First-principles data

rhombohedral Mg11As4Se5 (R-3m, No. 166)
functional: hybrid DFT (HSE06)
theoretical least direct gap: 2.15 eV
theoretical band gap with spin-orbit coupling: 1.60 eV

trigonal TiAg2S3 (P3, No. 143)
functional: r2SCAN+rVV10
energy of formation: -0.77 eV/atom

monoclinic WCu2O4 (P2/c, No. 13)
functional: hybrid DFT (HSE06)
theoretical least direct gap: 2.76 eV
lab value: WCu2O4 (P1): band gap = 1.97 eV (powder, diffuse reflectance)

monoclinic Nb29Se6S4 (C2/m, No. 12)
functional: DFT (r2SCAN)
density: 7.40 g/cm³
energy above competing phases: 20 meV/atom
cohesive energy: 5.99 eV/atom
states at Fermi level: 0.66 per eV per atom